First-principles data

According to r²SCAN+rVV10, TiFe2Cd in P4/mmm (remark: doubtful) has a volume of 14.9 Å³ per atom.
According to LDA+SOC, V2PtNi3 in P4/mmm has a density of states within about 0.2 eV of the Fermi level of 1.222 states/eV per atom.
According to DFT (r2SCAN), Sc5SiTe4 in I4/m has a calculated band gap of 0.00 eV.
At the DFT (PBEsol) level, Ag7Ga in Fmmm shows a density of states within about 0.2 eV of the Fermi level of 0.279 states/eV per atom, a shear modulus (Hill average) of 24.58 GPa, a Young's modulus (Hill average) of 68.89 GPa, a Poisson's ratio (Hill average) of 0.401, a longitudinal speed of sound in a polycrystal of 3.792 km/s and a transverse speed of sound in a polycrystal of 1.540 km/s.
At the r²SCANh level, RbKCdO2 in I4mm (-1.5% biaxial strain in the (001) plane) shows an onset of strong absorption (10 per μm) of 3.888 eV, a reflectance at 589 nm of 9.357 %, a refractive index at 589 nm of 1.881, an extinction coefficient at 589 nm of 0.000, a refractive index at 193 nm of 1.522 and an extinction coefficient at 193 nm of 1.355.
According to DFT (r2SCAN), PbSn4HgSe6 in P2/m (+3% biaxial strain in the (010) plane) has a longest distance from Pb to its first shell of neighbours of 3.147 Å and a strain normal to the (010) plane of -2.593 %.
According to rev-vdW-DF2, VPtTe4 in P2/m has a density of states within about 0.2 eV of the Fermi level of 0.616 states/eV per atom, a spin polarisation near the Fermi level of 47.87 % and a largest spin moment on one atom of 1.577 μB.
According to GLLB-SC, TiS3 in P21/m has a hole mass (harmonic mean over directions) of 0.710 m_e. As measured, it has a hole mass of 0.37 m_e (along a, nano-ARPES).